Simulation summary

HgAl4Sb4S (R3m) by PBEsol (remark: without LO-TO splitting) => highest Γ-point phonon frequency 436 1/cm
CaAuSb (No. 186), +2.4% uniaxial deformation along [11̄00] by PET-OMat-S (machine-learned potential) (remark: without LO-TO splitting) => highest Γ-point phonon frequency 195 1/cm
Al5As2Sb3 (R-3m), -1% biaxial strain in the (11-20) plane by PET-OMAD-S (machine-learned potential) (remark: without LO-TO splitting) => highest Γ-point phonon frequency 280 1/cm
WMoTiC3 (P-6) by PET-OMat-S (machine-learned potential) (remark: without LO-TO splitting) => highest Γ-point phonon frequency 645 1/cm
LuInF₄ (No. 15) by PET-MAD-S 1.6 (machine-learned potential) (remark: without LO-TO splitting) => highest Γ-point phonon frequency 539 1/cm
CaPt₃ZnAl (No. 10) by PET-OMat-S (machine-learned potential) (remark: without LO-TO splitting) => highest Γ-point phonon frequency 324 1/cm
Cu2Ga2Se3Te (C2) by PBEsol (remark: without LO-TO splitting) => highest Γ-point phonon frequency 238 1/cm
Cs2SrSnCl6 (Fm-3m) by PET-MAD-S 1.6 (machine-learned potential) (remark: without LO-TO splitting) => highest Γ-point phonon frequency 262 1/cm
VSn₂S₃Se₃ (No. 146) by rev-vdW-DF2 (remark: without LO-TO splitting) => highest Γ-point phonon frequency 364 1/cm
Au₂AgIn (No. 12) by PBEsol (remark: without LO-TO splitting) => highest Γ-point phonon frequency 145 1/cm
CuIn₃Sb₂Te₂ (No. 115), -1% uniaxial deformation along [100] by PBEsol (remark: without LO-TO splitting) => highest Γ-point phonon frequency 183 1/cm
trigonal BaSi2 (P-3m1), -1.5% biaxial strain in the (10-10) plane by r2SCAN (remark: without LO-TO splitting) => highest Γ-point phonon frequency 417 1/cm [experiment: BaSi2 (orthorhombic, Pnma): highest zone-centre phonon = 486 cm⁻¹ (film, Raman microscopy)]